- Li2PtO3 (lithium platinate) (C2/m): r2SCAN+rVV10 volume 9 Å³ per atom
- Sb2SeTe2 (P21/m): r2SCAN+D3(BJ) volume 31 Å³ per atom; vs experimental value: Sb2SeTe2 (R-3m): volume 30.32 Å³/atom (302 K, diffraction)
- TaNbAs4 (P1): r2SCAN volume 18 Å³ per atom
- Ta3NbW4 (I4mm): PBEsol volume 17 Å³ per atom
- La3LuAl4O12 (Im-3m): MACE-MPA-0 (machine-learned potential) volume 11 Å³ per atom
- ScCu2Ga3 (P6/mmm): PET-OMat-S (machine-learned potential) volume 16 Å³ per atom
- UVC2 (Pnma): CHGNet 0.3.0 (machine-learned potential) volume 12 Å³ per atom
- Ti2WNi (P4/mmm): EAM (force field) volume 16 Å³ per atom
- Ba3CaCo2Na2N2 (Fmmm): HSE06 volume 24 Å³ per atom
- Sr2PdIn2 (C2/m): PBEsol volume 29 Å³ per atom
- MgAl2Se4 (I-42m): HSE06 volume 25 Å³ per atom
- Hf2SSe2Te (Pm): r2SCAN+D3(BJ) volume 26 Å³ per atom
- MnRuBi4 (P2/m): MACE-MPA-0 (machine-learned potential) volume 25 Å³ per atom
- Rb2FeH4 (I4/mmm): PBEsol volume 20 Å³ per atom
- Ag3PTe4 (Pmn21): PBEsol volume 29 Å³ per atom
- CaAg2S2 (P-3m1): LDA volume 19 Å³ per atom